Computed values

At the DFT (r2SCAN) level, a neutral vacant Ni site (VNi) in ordered LaNiGe<sub>0.5</sub>Si<sub>0.5</sub> (#99) (24-atom supercell, referenced to the pure elements) shows an E<sub>form</sub> of 1.30 eV.

At the DFT (r2SCAN) level, Ag-site Pb (PbAg) in LaAu<sub>10</sub>Ag<sub>2</sub> (#2) (substitution level 1/4) shows a mean density of states in a window of roughly ±0.4 eV centred on E<sub>F</sub> of 0.325 states/eV per atom.

According to DFT (r2SCAN), SrCaMg4Ag2 (Pmm2) has a calculated energy band gap of 0.00 eV.

At the PET-MAD-S 1.6 (machine-learned potential) level, Nb-site Zr (ZrNb) (site 4 of 4) in Nb<sub>15</sub>Rh (#221) (substitution level 1/30) shows a ΔE<sub>sub</sub> of 0.10 eV.

According to DFT-PBEsol, a neutral As vacancy in Ba4AsSe2 (P21/m) (28-atom cell, from the pure elements) has an E<sub>form</sub> of 3.23 eV.

According to hybrid DFT (HSE06), CrGa<sub>2</sub>AlO<sub>6</sub> (#146) has a calculated largest gap near E<sub>F</sub> of 4.924 eV, a calculated gap between the highest occupied and lowest unoccupied levels of 4.924 eV and a largest single-site spin moment (m<sub>max</sub>) of 2.603 μ_B.

According to HSE03, a Ti<sub>4</sub>CuAl<sub>3</sub>(11-20) slab (#160) (d<sub>slab</sub> = 4.3 Å) has a workfunction of 3.76 eV.

At the DFT-PBEsol level, a neutral vacant H site (VH) in a sheet of YHBrI (calculated in a cell of 36 atoms) shows a total spin moment per cell of 1 μ_B.

At the MACE-MPA-0 (machine-learned potential) level, Ga-site Pb (PbGa) (2-fold site) in ScNiGa<sub>4</sub> (#11) (substitution level 1/16) shows a ΔE<sub>sub</sub> of 1.32 eV.

At the hybrid DFT (HSE06) level, the (100) surface of Cd5S2Se3 (Imm2) (8.5 Å film) shows an ionisation energy of 6.41 eV.

At the PET-OMAD-S (machine-learned potential) level, a neutral Pt-on-Hf antisite in HfPtPd2 (Cmcm) (32-atom cell, from the pure elements) shows an E<sub>form</sub> of 3.71 eV.

At the MACE-MPA-0 (machine-learned potential) level, YTi<sub>2</sub>Rh<sub>3</sub> (#123) shows a C44 of 29.83 GPa, a VRH Poisson's ratio of 0.379, a polycrystalline longitudinal elastic wave velocity v<sub>l</sub> of 4.795 km s⁻¹, a polycrystalline shear wave velocity of 2.118 km s⁻¹ and an elastic-constant Debye temperature T<sub>D</sub> of 277.7 K.

At the DFT (r2SCAN) level, a Li<sub>2</sub>SrAsH(100) slab (#63) (d<sub>slab</sub> = 6.3 Å) shows a calculated minimum direct energy gap of 1.717 eV.

According to DFT (r2SCAN), the (110) surface of Co3CuAl4 (P4/mmm) (4.0 Å film) has a mean density of states in a window of roughly ±0.2 eV centred on E<sub>F</sub> of 0.891 states/eV per atom.

At the hybrid DFT (HSE06) level, CsAgCl<sub>2</sub> (#129) shows a volume of 32.6 A^3/atom. Experimentally, CsAgCl2 (Cmcm) has a volume of 29.84 Å³/atom (diffraction).

At the DFT-PBEsol level, Au-site Cd (CdAu) in La<sub>2</sub>Ni<sub>4</sub>AuSb<sub>3</sub> (#115) (substitution level 1/4) shows a ΔE<sub>sub</sub> of 0.26 eV.

At the hybrid DFT (HSE06) level, a Sc<sub>6</sub>Si<sub>2</sub>C(111) slab (#225) (d<sub>slab</sub> = 10.0 Å) shows a calculated energy band gap of 0.00 eV.

At the HISS level, a Ca<sub>4</sub>FeO<sub>5</sub>(001) slab (#87) (d<sub>slab</sub> = 9.4 Å) shows a calculated energy band gap of 3.35 eV.

According to DFT (r2SCAN), ordered Hf<sub>0.5</sub>Zr<sub>0.5</sub>Pd<sub>6</sub>In (#139) has a volume of 15.9 A^3/atom.

At the GW (G0W0@r2SCAN) level, W substituting for Sn in Cu2ZnSnS4 (I-42m) (1 in 5) (remark: doubtful) shows a calculated largest gap near E<sub>F</sub> of 0.314 eV and a calculated gap between the highest occupied and lowest unoccupied levels of 0.314 eV.

At the DFT-PBEsol level, Nb-site Cd (CdNb) in double perovskite strontium aluminum niobate (substitution level 1/4) (remark: doubtful) shows a ΔE<sub>sub</sub> of 11.96 eV.

At the DFT (r2SCAN) level, Zn-site Cd (CdZn) in CaZnF<sub>5</sub> (#15) (substitution level 1/4) shows a unit cell dimension a of 9.062 Å, a lattice constant b of 6.458 Å, a lattice constant c of 7.799 Å, an average bond length at the dopant site (6 nearest neighbors) of 2.097 Å and a per-atom volume change ΔV/V<sub>0</sub> of 3.550 %.

At the hybrid DFT (HSE06) level, V<sub>2</sub>Pt<sub>3</sub> (#139) shows a calculated energy band gap of 0.00 eV.

At the DFT (r2SCAN) level, HfZrSn2S8 (C2/m) shows a crystallographic density D<sub>x</sub> of 4.462 g/cm³, an average nearest-neighbor distance of 2.552 Å, a unit cell dimension a of 12.80 Å, a lattice constant b of 7.343 Å, a lattice constant c of 7.339 Å and a lattice angle β of the conventional cell of 124.5 degrees.